DFT results

Compound, Space group, System, measured, Functional, Remark, Result
cubic CuW2Ta, "Fm-3m, cubic", -, -, RPA@r2SCAN, -, heat of formation 0.47 eV atom⁻¹
trigonal ZrHf2Se3Te3, "P3m1, trigonal", -, -, vdW-DF3-opt1, -, heat of formation -1.10 eV atom⁻¹
monoclinic GaCdCsP2, "C2/m, monoclinic", -, -, r2SCAN+D3(BJ), doubtful: it includes the strain energy of another functional's geometry, heat of formation -0.37 eV atom⁻¹
tetragonal Ni2PdRhGe2, "P4mm, tetragonal", +1.5% uniaxial strain along [100], -, OFR2, -, N(E) within ~0.2 eV of E_F 0.407 states/eV per atom
UCoAl4, P-62m, +2% uniaxial strain along [0001], "unstrained UCoAl4 (P-62m): volume = 16.61 Å³/atom (293 K, diffraction)", MACE-MPA-0 (machine-learned potential), -, volume per atom 16.6 Å3/atom
PbNiC2O6, R-3m, -, -, B1WC, -, highest spin moment of any atom 1.729 μ_B
hexagonal Hf4C2GeZn, "P-6m2, hexagonal", -, -, optB88-vdW, -, N(E) within ~0.2 eV of E_F 0.436 states/eV per atom
Pt4Te, P-421c, -, -, PET-OMat-S (machine-learned potential), without LO-TO splitting, highest phonon wavenumber at q = 0 (without LO–TO splitting) 169 1/cm
body-centered cubic niobium, -, +3.6% shear strain between [110] and [001], -, r²SCAN, -, avg. NN distance r_NN 2.813 Å; d_min(Nb–first shell) 2.813 Å; longest center-to-vertex distance in the Nb coordination polyhedron 2.910 Å
monoclinic TaBiS4, "P2/m, monoclinic", -, -, LDA, -, volume per atom 21.9 Å3/atom
hexagonal V2WS4Se2, "P-6m2, hexagonal", -, -, mBEEF, doubtful: it includes the strain energy of another functional's geometry, heat of formation -0.76 eV atom⁻¹
monoclinic Al4CoHf2, "Cm, monoclinic", on the lattice of Ti2CoAl4, -, r²SCAN, -, N(E) within ~0.2 eV of E_F 0.583 states/eV per atom
monoclinic CrAg3H6, "C2/m, monoclinic", -, -, PBEsol, doubtful, minimum optical phonon frequency ω_min at the Γ point (imaginary modes negative) -135.1 1/cm
tetragonal Au7Fe, "I4/mmm, tetragonal", -, -, HSE12s, -, computed VBM–CBM gap 0.00 eV
monoclinic ZrCdSi2O7, "C2, monoclinic", -1.5% uniaxial strain along [100], -, HSE06, -, a-axis length 6.710 Å; b-axis length 8.678 Å; cell length c 4.763 Å; density ρ 4.566 g cm⁻³; avg. NN distance r_NN 1.718 Å; d_min(Cd–first shell) 2.213 Å
orthorhombic RhCoTiSi, "Cmmm, orthorhombic", +1% biaxial strain in the (001) plane, -, r2SCAN-L, -, computed VBM–CBM gap 0.00 eV
orthorhombic Ta2Zr2CN3, "Imm2, orthorhombic", -, -, HSE06, -, computed VBM–CBM gap 0.00 eV
tetragonal ZnAuNi2, "P4/mmm, tetragonal", at 2.5 GPa, -, HSE06, doubtful: the cell isn't fully relaxed, magnetic moment per atom 0.21 μ_B/atom
cubic Al7Ti, "Fm-3m, cubic", +2% biaxial strain in the (001) plane, -, WC, -, N(E) within ~0.2 eV of E_F 0.651 states/eV per atom; total energy per atom referenced to zero strain 5.601 meV/atom; average in-plane stress (σ_xx + σ_yy)/2 (tensile > 0) 2.600 GPa
rhombohedral PtRb4As2, "R-3m, rhombohedral", -, -, vdW-DF3-opt2, -, N(E) within ~0.2 eV of E_F 0.910 states/eV per atom
tetragonal Al3AgPr, "I4mm, tetragonal", -, -, PBEsol, -, a-axis length 4.256 Å; cell length c 11.06 Å; density ρ 5.466 g cm⁻³; avg. NN distance r_NN 2.653 Å
calcite-type indium borate, "R-3c, rhombohedral", -2% uniaxial strain along [1-100], -, LDA, -, hole effective mass (harmonic mean over directions) 1.378 m_0; total energy per atom referenced to zero strain 2.991 meV/atom; tension-positive uniaxial stress -4.580 GPa
monoclinic In2Te5 (diindium pentatelluride), "C2/m, monoclinic", -, -, PBEsol, -, density ρ 6.698 g cm⁻³; avg. NN distance r_NN 3.013 Å; a-axis length 11.33 Å; b-axis length 8.347 Å; cell length c 4.776 Å; angle between the a and c axes of the conventional cell 107.7 deg
MnCr2Co3, C2/m, on the lattice of MnPt2Co3, -, r²SCAN, -, avg. NN distance r_NN 2.634 Å; average Cr-site bond length (12 nearest neighbors) 2.656 Å
tetragonal CrLi2NaO4, "I-42m, tetragonal", -, -, PBEsol+DMFT, -, largest lasting magnetic moment of any d shell in the paramagnetic regime 0.991 μ_B; largest equal-time local magnetic moment of any d shell 1.794 μ_B; quasiparticle mass renormalization 2.404
monoclinic SnGe2Si3N8, "Cc, monoclinic", -, -, HSE06, -, computed E_g^dir 4.387 eV
triclinic C27H20OS2, "P-1, triclinic", -, -, LDA, -, hole effective mass (harmonic mean over directions) 5.243 m_0
rhombohedral CdPb3S2Se2, "R3m, rhombohedral", -2.25% biaxial strain in the (11-20) plane, -, PBEsol, -, hole effective mass (harmonic mean over directions) 0.243 m_0; total energy per atom referenced to zero strain 7.690 meV/atom; average in-plane stress (σ_xx + σ_yy)/2 (tensile > 0) -2.157 GPa
tetragonal molybdenum monoboride, -, at 6 GPa, -, SCAN+rVV10, -, N(E) within ~0.2 eV of E_F 0.297 states/eV per atom
trigonal TaTiSTe3, "P3m1, trigonal", on the lattice of ZrTaSTe3, -, r²SCAN, -, N(E) within ~0.2 eV of E_F 0.642 states/eV per atom
triclinic RuScSr2O6, "P-1, triclinic", on the lattice of Sr2LaRuO6, "unstrained RuScSr2O6 (P21/c): ordered moment = 1.97 μB (for Ru, 3 K, neutron powder diffraction)", WC, -, highest spin moment of any atom 1.645 μ_B
triclinic Ni3CoTi4, "P-1, triclinic", P-1 order with 38% unlike pairs, -, r2SCAN+rVV10, -, heat of formation -0.37 eV atom⁻¹